DFT-r2SCAN predicts that inverse Heusler Mn₂CoGe (space group #216) (-1.5% equibiaxial strain in (001)) (remark: doubtful: the run may have ended in a false, metastable or unconverged electronic or spin state) has a volume of 13 Å³/atom.

DFT-HSE06 predicts that W₂MoCo₂Si₄ (space group #156) has a volume of 15 Å³/atom.

vdW-DF-C09 predicts that cubic inverse perovskite Sr₃SiO has a volume of 25 Å³/atom. Experiment gives Sr3SiO (Pnma) a volume of 25.54 Å³/atom (diffraction).

rev-vdW-DF2 predicts that Sn₂PtS₃Se₃ (space group #156) has a volume of 23 Å³/atom.

DFT-PBEsol predicts that Pd2AgSn6 (space group C2/m) has a volume of 22 Å³/atom.

PET-MAD-S 1.6 (machine-learned potential) predicts that HgScAlSe₂Te₂ (space group #5) has a volume of 31 Å³/atom.

DFT-r2SCAN gives ordered Zr₀.₅Ti₀.₅NiAuAl (space group #156) a volume of 16 Å³/atom.

DFT-PBEsol gives Cu₂HgTiSe₂Te₂ (space group #5) a volume of 25 Å³/atom.

DFT-r2SCAN gives Nb4W2AgCu (space group R-3m) a volume of 17 Å³/atom.

EAM (force field) gives Fe₃Co₄Ni₅ (space group #25) (+1% equibiaxial strain in (001)) a volume of 11 Å³/atom.

PET-OMat-S (machine-learned potential) gives marcasite-type NiSe₂ a volume of 18 Å³/atom. When NiSe2 (Pa-3) is measured, the volume is 17.65 Å³/atom (diffraction).

DFT-r2SCAN gives Hf5MoCo4 (space group P4/mmm) a volume of 16 Å³/atom.

SevenNet-0 (machine-learned potential) gives ordered Ca₂Au₂As₀.₅P₀.₅Bi (space group #156) a volume of 24 Å³/atom.

DFT-PBEsol gives CaPdGe (space group #14) a volume of 20 Å³/atom.

MS0 gives tetragonal zircon BiVO₄ a volume of 14 Å³/atom. Experimentally, BiVO4 (I41/amd) has a volume of 14.63 Å³/atom (diffraction).

DFT-HSE06 predicts that CuCdGaS₃ (space group #8) (P1 atomic arrangement with 57% mixed pairs) has a volume of 21 Å³/atom.

PET-MAD-S 1.6+D3(BJ) (machine-learned potential) predicts that InTeF (space group #2) has a volume of 26 Å³/atom.

PET-MAD-S 1.6+D3(BJ) (machine-learned potential) predicts that SiI3At (space group Pmn21) (at 6 GPa) has a volume of 32 Å³/atom.

PET-OMAD-S (machine-learned potential) gives Sc₈Au₆CdIn (space group #12) a volume of 19 Å³/atom.

MACE-MPA-0+D3(BJ) (machine-learned potential) gives Ge₂S₃H₂ (space group #148) (3 GPa) a volume of 17 Å³/atom.

DFT-PBEsol gives Ru₆In₅Sn (space group #65) a volume of 16 Å³/atom.

PET-OMAD-S (machine-learned potential) predicts that ordered Ge₁.₂₅Si₁.₇₅C (space group #6) (20 GPa) has a volume of 13 Å³/atom.

DFT-PBEsol gives MgZnSe2 (space group R3m) a volume of 24 Å³/atom.

DFT-HSE06 gives Ru₄CoAu₄ (space group #139) (-3.6% equibiaxial strain in (100)) (remark: doubtful) a volume of 15 Å³/atom.

DFT-r2SCAN predicts that Sc₄InY₂Sb₇ (space group #166) (4.5 GPa) has a volume of 26 Å³/atom.

DFT-PBEsol predicts that PbCdSnTe₃ (space group #44) has a volume of 30 Å³/atom.

PET-MAD-S 1.6+D3(BJ) (machine-learned potential) predicts that Fr₄AgBr₃ (space group #65) (remark: doubtful: it relaxed to a cell whose proportions differ from the given one's by over 8%) has a volume of 48 Å³/atom.

OFR2 gives Y₂Cu₂Se (space group #187) a volume of 21 Å³/atom.

DFT-HSE06 gives MnAg₅Al (space group #123) a volume of 18 Å³/atom.

rev-vdW-DF2 gives Hf3S2SeTe3 (space group R3) a volume of 26 Å³/atom.

SevenNet-l3i5 (machine-learned potential) gives Zn₇CuO₈ (space group #123) (-1% equibiaxial strain in (110)) a volume of 10 Å³/atom.

MACE-MPA-0 (machine-learned potential) gives FeMn (space group #51) a volume of 10 Å³/atom.